Computed values

Calculations on LiBe2BO3F2 [Ccc2, #37] with r2SCAN yield a cell volume per atom of 12.8 Å³ per atom. With r2SCAN, we obtain for BaCd2Sn2 [I4/mmm] a cell volume per atom of 29.5 Å³ per atom. With r2SCAN, we obtain for strontium oxide [P63/mmc, #194] a cell volume per atom of 20.3 Å³ per atom. In the lab, SrO (Fm-3m) shows a volume of 17.01 Å³/atom (diffraction). With r2SCAN+rVV10, we obtain for Bi5PdLi4 [P4/mmm, #123] a cell volume per atom of 23.0 Å³ per atom.